First-principles data

1. cubic Mo₂Ir in Fm3̄m: DFT (PBE) volume per atom 18 Å^3/atom
2. fluorite-type LaH2 in Fm-3m: r2SCAN meta-GGA volume per atom 15 Å^3/atom [experiment: volume = 15.17 Å³/atom (diffraction)]
3. L12 Pd3Au in Pm-3m: DFT-LDA volume per atom 15 Å^3/atom
4. InGa3Se4 in P3m1, +2% biaxial strain in the (0001) plane, other dimensions held: PBE+D3(BJ) (remark: doubtful: the gap is so narrow that the bands may be inverted) hole conductivity effective mass (directional harmonic mean) 0.097 mₑ
5. orthorhombic Ba₂RuNbO₆ in Pmmm: DFT (PBEsol) calculated electronic band gap 0.0 eV
6. PdAuSn8 in C222: DFT (PBEsol) a 6.463 angstrom, lattice parameter b 11.51 angstrom, unit-cell edge length c 6.499 angstrom, calculated density 8.608 g cm⁻³, average nearest-neighbor distance 2.794 angstrom, shortest Au–neighbor distance in the first coordination shell 2.852 angstrom
7. rhombohedral GaAlP₂ in R3m, at 0.5 GPa: DFT (PBE) lowest zone-center optical phonon frequency (negative if imaginary) 92.94 1/cm
8. tetragonal Ta₂WC₃ in I4/mmm: DFT (PBE) electronic density of states near the Fermi level (within about 0.2 eV) 0.381 states/eV per atom
9. orthorhombic Mg₂Cu₃O₅ in Imm2: SevenNet-0 (machine-learned potential) (remark: without LO-TO splitting) highest optical phonon frequency at Γ 512 1/cm
10. monoclinic Pb₁₀S₉Se in C2/m, +4.5% uniaxial strain parallel to [001]: DFT (PBEsol) energy difference ΔE with respect to the unstrained lattice 9.963 meV per atom, uniaxial stress σ (positive in tension) 2.796 GPa
11. rhombohedral AgCo in R3̄m: DFT (PBEsol) net magnetization 0.9 μB per atom
12. orthorhombic CaMgMn₂Bi₄ in Pmm2: r2SCAN meta-GGA maximum local spin moment 4.166 Bohr magnetons
13. cubic AlCNi₃ in Pm3̄m: DFT (PBE) volume per atom 11 Å^3/atom
14. tetragonal Sn₂MgO₃ in P4/nmm, biaxially strained by -2.25% in the (001) plane: rev-vdW-DF2 calculated electronic band gap 1.0 eV
15. rhombohedral GaAl₃O₆ in R3, applied [112̄0]–[11̄00] shear of +1.5%: DFT (PBEsol) average nearest-neighbor distance 1.869 angstrom, shortest Ga–neighbor distance in the first coordination shell 1.903 angstrom, d_max from Ga to its first coordination shell 2.109 angstrom
16. cubic barium fluoride, -0.8% uniaxial strain parallel to [111]: DFT (PBE) energy difference ΔE with respect to the unstrained lattice 0.257 meV per atom, uniaxial stress σ (positive in tension) -0.493 GPa
17. trigonal Hg₈S₅Se₃ in P3m1, +1.6% strain along [0001], no Poisson relaxation: DFT (PBEsol) energy difference ΔE with respect to the unstrained lattice 1.817 meV per atom, uniaxial stress σ (positive in tension) 1.408 GPa
18. tetragonal lead zirconate in P4mm, biaxially strained by +3.6% in the (100) plane: rVV10 (remark: doubtful) hole conductivity effective mass (directional harmonic mean) 0.617 mₑ
19. hexagonal ZrNbN₂ in P6̄m2, +2.4% uniaxial strain parallel to [112̄0]: SCAN electronic density of states near the Fermi level (within about 0.2 eV) 0.412 states/eV per atom, Fermi velocity averaged over the Fermi surface 4.180 10⁵ m/s
20. orthorhombic MgHg₂ZnO₄ in Pmmm, at 16 GPa: DFT (PBE) volume per atom 12 Å^3/atom
21. PdNi3Si4 in R3: DFT (PBE) electronic density of states near the Fermi level (within about 0.2 eV) 0.359 states/eV per atom
22. lithium fluoride, +1.6% uniaxial strain parallel to [001]: DFT (PBEsol) calculated density 2.674 g cm⁻³, average nearest-neighbor distance 1.991 angstrom, shortest Li–neighbor distance in the first coordination shell 1.991 angstrom, d_max from Li to its first coordination shell 2.031 angstrom, avg. transverse strain ε_T -0.402 % [experiment: unstrained LiF (NaCl type, Fm-3m): density = 2.64 g/cm³]
23. cubic lithium oxide in Fm3̄m, at 8 GPa: DFT (PBEsol) volume per atom 8 Å^3/atom [experiment: Li2O (Fm-3m) at ambient pressure: volume = 8.26 Å³/atom (diffraction)]
24. CaSnO2I2 in P4mm, at 2 GPa: PBE+D3(BJ) electronic density of states near the Fermi level (within about 0.2 eV) 0.360 states/eV per atom
25. orthorhombic GeSi₃O₈ in Immm: DFT (PBEsol) a 5.465 angstrom, lattice parameter b 5.994 angstrom, unit-cell edge length c 6.043 angstrom, calculated density 4.779 g cm⁻³, average nearest-neighbor distance 1.779 angstrom, shortest Si–neighbor distance in the first coordination shell 1.763 angstrom
26. hexagonal Sr₂TlAsI₂ in P6̄m2, (0001) plane strained biaxially by +2.25%, remaining dimensions unchanged: DFT (PBE) calculated lowest direct band-gap energy E_dir 0.686 eV
27. monoclinic Y₂TaNbO₈ in C2: DFT (PBEsol) average electron effective mass 2.38 mₑ
28. TaSnTe4, sheet, +3% biaxial strain in its plane: DFT (PBE) (remark: without LO-TO splitting) highest optical phonon frequency at Γ 155 1/cm
29. trigonal Ba₂Bi₂Te₅ in P3̄m1: DFT-LDA volume per atom 36 Å^3/atom
30. trigonal CdHgSeTe in P3m1: DFT (PBE) a 4.548 angstrom, unit-cell edge length c 7.451 angstrom, calculated density 6.464 g cm⁻³, average nearest-neighbor distance 2.754 angstrom
31. orthorhombic PdSeS in Pca2₁, biaxially strained by -2% in the (001) plane: DFT (PBE) (remark: doubtful: the gap is so narrow that the bands may be crossed or inverted) calculated lowest direct band-gap energy E_dir 0.691 eV [experiment: unstrained PdSeS (alloy, Pbca): band gap = 0.65 eV]
32. orthorhombic Pt₃Al₃BC in Amm2, lattice parameters set to Pt₃Ga₃BC values: DFT (PBE) calculated electronic band gap 0.0 eV